cubic antiperovskite Sr3SiO in Pm-3m was studied in hybrid DFT (HSE06), where its E_f equals -1.35 eV per atom.

Within GFN1-xTB (tight binding), NTi3 in #182 (remark: without LO-TO splitting) is found to have a maximum zone-center phonon frequency (no LO-TO splitting) of 348 cm⁻¹.

Al3In3S2Te4 in #8 was studied in MACE-MPA-0+D3(BJ) (machine-learned potential), where its Voigt–Reuss–Hill shear modulus equals 11.08 GPa, its Young's modulus (Voigt–Reuss–Hill average) equals 28.13 GPa and its isotropic Poisson ratio (VRH) equals 0.270.

Within DFT (PBEsol), HfTiAsSb in P63mc is found to have a lowest q = 0 optical phonon frequency ν_opt (minus sign if imaginary) of 71.88 cm⁻¹.

Within MACE-MPA-0 (machine-learned potential), BrO6SrTl in #149 (on the lattice of SrTlO6I) is found to have a Voigt–Reuss–Hill shear modulus of 26.62 GPa, a Young's modulus (Voigt–Reuss–Hill average) of 69.65 GPa, a C11 of 126.9 GPa, a C12 of 71.25 GPa, a C13 of 27.96 GPa and a C33 of 74.93 GPa.

Hf in Im-3m was studied in WC, where its density of states within about 0.2 eV of the Fermi energy equals 1.744 states/eV per atom and its avg. Fermi velocity v_F equals 4.186 10⁵ m/s.

C12H12As2S2 in #2 (at 3 GPa) was studied in r²SCAN+D3(BJ), where its V/N equals 9.9 Å³/atom.

In2SSe2 in I41md (at 2 GPa) was studied in hybrid DFT (HSE06), where its onset energy of strong light absorption (abs. coeff. 10/μm) equals 3.608 eV, its reflectance at 589 nm equals 16.91 %, its 589 nm refractive index equals 2.397, its imaginary refractive index (589 nm) equals 0.000, its 193 nm refractive index equals 2.549 and its imaginary refractive index (193 nm) equals 1.846.

La6CuPdAl6Si4 in P-62m was studied in DFT (r2SCAN), where its computed bandgap equals 0.00 eV.

Within MACE-MPA-0 (machine-learned potential), Ge2HgPd8 in #12 (remark: without LO-TO splitting) is found to have a maximum zone-center phonon frequency (no LO-TO splitting) of 224 cm⁻¹.

Within PBEsol+DMFT, Co14FePt in #38 is found to have a largest paramagnetic-state d-shell local moment at long times of 2.150 Bohr magnetons and a largest instantaneous d-shell magnetic moment of 2.563 Bohr magnetons.

Al6N5P in #146 was studied in hybrid DFT (HSE06), where its E_f equals -1.24 eV per atom.

Ir2Np in #166 was studied in PBEsol+SOC, where its density of states within about 0.4 eV of the Fermi energy equals 1.945 states/eV per atom, its largest atomic spin magnetic moment equals 2.609 Bohr magnetons and its largest orbital moment magnitude on any atom equals 2.333 Bohr magnetons. Experiment gives Ir2Np (Fd-3m) an ordered moment of 0.6 μB (polycrystal, for Np, 237Np Mössbauer hyperfine field).

Ba2H2S in #139 was studied in LAK, where its V/N equals 23.6 Å³/atom.

Within DFT (r2SCAN), Li2NbSe4V in #187 is found to have a Voigt–Reuss–Hill shear modulus of 49.77 GPa, a Young's modulus (Voigt–Reuss–Hill average) of 120.9 GPa, a C11 of 157.5 GPa, a C12 of 42.29 GPa and a C13 of 32.74 GPa.

MgOs2Ta in #123 was studied in hybrid DFT (HSE06), where its lowest q = 0 optical phonon frequency ν_opt (minus sign if imaginary) equals 115.6 cm⁻¹.

Within DFT (PBEsol), MnNi2Pt in #123 (on the lattice of MnPtPd2) is found to have a computed bandgap of 0.00 eV.

Within r²SCAN-L, LaNa2Te4Y in #10 is found to have a hole effective mass m_h* harmonically averaged over directions of 0.477 m_0.

Within LAK, η-Cu2In is found to have a density of states within about 0.2 eV of the Fermi energy of 0.162 states/eV per atom.

Within SevenNet-0 (machine-learned potential), MgGeN2 in R-3m (remark: without LO-TO splitting) is found to have a maximum zone-center phonon frequency (no LO-TO splitting) of 657 cm⁻¹.

Cd2Pb4SeTe5 in #12 (-3% biaxial strain in the (001) plane) was studied in DFT (PBEsol), where its total energy per atom referenced to zero strain equals 10.87 meV per atom and its avg. in-plane stress (+ = tension) equals -1.962 GPa.

F6InTa in #148 was studied in DFT (PBEsol) (remark: doubtful), where its lowest q = 0 optical phonon frequency ν_opt (minus sign if imaginary) equals 30.54 cm⁻¹.

Within DFT (r2SCAN), Cu7Rh in #187 (at 7.5 GPa) is found to have a density of states within about 0.2 eV of the Fermi energy of 0.360 states/eV per atom.

Within hybrid DFT (HSE06), sodium tetraselenophosphate in #31 is found to have an E_f of -0.81 eV per atom.

Within DFT (PBEsol), YSc2SnC in P4/mmm is found to have a bulk modulus B_0 of 101 GPa.

Within evGW0@r²SCAN, aluminum tetraoxycarbide in #36 (+2.25% shear strain between [010] and [100]) is found to have a computed bandgap of 6.35 eV.

FeNi5 in #189 was studied in DFT (r2SCAN), where its bulk modulus B_0 equals 214 GPa.

SbGa2NAs2 in Imm2 was studied in mBEEF, where its density of states within about 0.2 eV of the Fermi energy equals 0.293 states/eV per atom.

Within hybrid DFT (HSE06), Au2In3Zn in #224 is found to have a lowest q = 0 optical phonon frequency ν_opt (minus sign if imaginary) of 43.34 cm⁻¹.

Within DFT (PBEsol), Ag2CdMg in #123 is found to have an E_f of -0.17 eV per atom.

CuLa2OP2 in #12 (-1% biaxial strain in the (001) plane) was studied in WC, where its density of states within about 0.4 eV of the Fermi energy equals 0.162 states/eV per atom.

Mn2NbNiO6 in #1 was studied in DFT (r2SCAN), where its bulk modulus B_0 equals 171 GPa.